Ga$_2$Se$_2$Te (I4$_1$md), +1% uniaxial strain along [001], other dimensions held / r²SCAN / mean nearest-neighbor separation: 2.458 Å / minimum distance from Se to its nearest neighbors: 2.431 Å / maximum distance from Se to its first-shell neighbors: 2.478 Å
PtRh$_2$Ru (P4/mmm) / MACE-MPA-0 (machine-learned potential) / lowest zone-center optical phonon frequency (negative if imaginary): 96.01 cm^-1
Sn$_3$NbS$_8$ (P$\bar{3}$m1), at 0.5 GPa / mBEEF / calculated band gap: 0.0 eV
GeP (P$\bar{3}$m1) / rVV10 / V/N: 22 Å³/atom; vs measured: GeP (C2/m): volume 20.75 Å³/atom (90 K, diffraction)